With r²SCAN, we obtain for rhombohedral Pd4Ag3Au in R-3m a density of 12.27 g/cm³, a mean distance to the nearest neighbour of 2.829 Å, a lattice constant a of 5.657 Å, a lattice constant c of 13.86 Å, a mean distance from Ag to its 12 nearest neighbours of 2.829 Å and a mean distance from Au to its 12 nearest neighbours of 2.829 Å.
Calculations on AgCNS in Pnnm with GW (G0W0 from HSE06) yield a calculated band gap of 4.23 eV. As measured, AgCNS (C2/c) has a band gap of 3.4 eV (powder, nanostructure, diffuse reflectance).
With PET-OMAD-S (machine-learned potential), we obtain for tetragonal Cu2ZnAsS4 in I-42m a volume of 18.8 Å³ per atom.
Calculations on rhombohedral GaAl3AsSb3 in R3m (+3% uniaxial strain along [1-100], other dimensions held) with PET-OMat-S+D3(BJ) (machine-learned potential) (remark: without LO-TO splitting) yield a highest zone-center phonon of 351 cm⁻¹.
Calculations on wurtzite MgTe in P63mc with PET-MAD-S 1.6 (machine-learned potential) yield a mean lattice thermal conductivity at 300 K of 13.70 W/(m K), a lattice thermal conductivity across the c axis at 300 K of 12.80 W/(m K), a lattice thermal conductivity along the c axis at 300 K of 15.50 W/(m K) and a mean lattice thermal conductivity at 300 K with a single isotope of each element of 14.28 W/(m K).
With RS-DDH, we obtain for RbKTl2BrCl3 in Pm a calculated band gap of 5.65 eV.
Calculations on In5Al2AsSb6 in R3m with PBEsol (remark: without LO-TO splitting) yield a highest zone-center phonon of 343 cm⁻¹.
Calculations on trigonal BaZnBiH in P3m1 with r2SCAN-L yield a volume of 24.7 Å³ per atom.